First-principles data

[r²SCAN] Ta2Ni (space group I4/mmm): mean atomic volume = 15.4 Å³ per atom; vs experiment: Ta2Ni (I4/mcm): volume = 15.69 Å³/atom (diffraction)
[r²SCAN] Ta2V2WFe (space group P4mm) (remark: doubtful): mean atomic volume = 15.0 Å³ per atom
[r²SCAN] Ca2Co4Si2GeSb (space group Amm2): mean atomic volume = 16.2 Å³ per atom
[r2SCAN+rVV10] Ti3Si (space group Cmcm): mean atomic volume = 15.4 Å³ per atom
[HSE06] TaVN2 (space group P31m): mean atomic volume = 10.2 Å³ per atom
[PET-OMAD-S (machine-learned potential)] SrCu2Ga (space group C2/m): mean atomic volume = 20.3 Å³ per atom; vs experiment: SrCu2Ga (R-3m): volume = 20.96 Å³/atom (diffraction)
[r²SCAN] LaAg4Ga2 (space group I4/mmm): mean atomic volume = 19.4 Å³ per atom
[PBEsol] Hg4SnPb3S4 (space group P3m1): mean atomic volume = 26.2 Å³ per atom
[PBEsol] Mg2Cd3HgS6 (space group P3m1): mean atomic volume = 24.1 Å³ per atom
[PET-OMAD-S (machine-learned potential)] Hg5S4Te (space group I-4m2): mean atomic volume = 27.0 Å³ per atom
[N12] CsK2F3 (space group P-3m1): mean atomic volume = 21.4 Å³ per atom
[SCAN+rVV10] PtSb2 (space group Pnnm): mean atomic volume = 23.1 Å³ per atom; vs experiment: PtSb2 (Pa-3): volume = 22.28 Å³/atom (diffraction)